Compound  Space group  Case  Method  Remark  Result  observed
cubic Ti6Ga2O  Fm-3m, no. 225  -  HSE06  -  formation energy per atom -0.9 eV/atom  -
RbKMoCl4Br2  C2  -  HSE06  -  max. atomic spin moment ms 1.528 Bohr magnetons  -
ruthenium metal  -  +1.6% biaxial strain in the (0001) plane, other dimensions held  CHGNet 0.3.0 (machine-learned potential)  -  total energy per atom referenced to zero strain 13.97 meV atom⁻¹; mean biaxial stress (tension positive) 9.530 GPa  -
Sr3LaSe4  Cmmm  -  MACE-MPA-0 (machine-learned potential)  -  mean atomic volume 30 Å³/atom  -
rhombohedral ordered AlAs0.75Sb0.25  R3m, no. 160  -2% uniaxial strain along [0001]  HSE06  -  a-axis lattice constant 4.116 Å; unit-cell parameter c 39.45 Å; density ρ 3.911 g/cc; average nearest-neighbour interatomic distance 2.460 Å; min. As–1NN distance 2.433 Å; distance from arsenic to the furthest atom in its first coordination sphere 2.490 Å  -
CaFe2O4-type NaTi2O4  -  -  HSE06  -  total magnetic moment per atom 0.1 μ_B/atom  -
gamma-Ba4Ta2O9  P63/m, no. 176  -2.4% uniaxial strain along [1-100]  SevenNet-l3i5 (machine-learned potential)  -  mean atomic volume 18 Å³/atom  unstrained Ba4Ta2O9 (P63/m): volume 17.83 Å³/atom (diffraction)
triclinic C12H12Br4CuN2  P-1, no. 2  +1.6% biaxial strain in the (100) plane  HSE06+D3(BJ)  doubtful: a missing or small moment may come from starting with too little spin, or none  calculated energy gap 0.0 eV  -
Ta2WS4Te2  P3m1  -  r²SCAN+D3(BJ)  -  N(E) within ~0.2 eV of EF 0.716 states/eV per atom  -
monoclinic IrGa2  C2/m, no. 12  -  MACE-MPA-0 (machine-learned potential)  -  lowest zone-center optical phonon frequency (negative if imaginary) 76.71 cm⁻¹  -
tetragonal K2BaIrO4  I-4m2, no. 119  -  optPBE-vdW  -  max. atomic spin moment ms 1.578 Bohr magnetons  -
Sc4TeS2  Cmcm  +1.5% biaxial strain in the (010) plane  r2SCAN  -  N(E) within ~0.4 eV of EF 0.584 states/eV per atom; total energy per atom referenced to zero strain 3.189 meV atom⁻¹; mean biaxial stress (tension positive) 1.641 GPa  -
triclinic Li4Ga2Al2Se3S5  P1, no. 1  -  ωB97X  -  calculated energy gap 8.8 eV  -
BaFe2Se4  I4/m  -  r²SCAN+rVV10  not the ground state  N(E) within ~0.2 eV of EF 0.373 states/eV per atom; spin polarization ratio near the Fermi energy 82.80 %; max. atomic spin moment ms 2.644 Bohr magnetons  ordered moment 2.09 μB (for Fe, 2 K, neutron powder diffraction)
In2Ga3Al3N8  P3m1  -  PET-OMat-S (machine-learned potential)  without LO-TO splitting  highest Γ-point phonon frequency 752 cm⁻¹  -
tetragonal Sc2TiIn  P4/mmm, no. 123  -  r2SCAN  -  formation energy per atom -0.2 eV/atom  -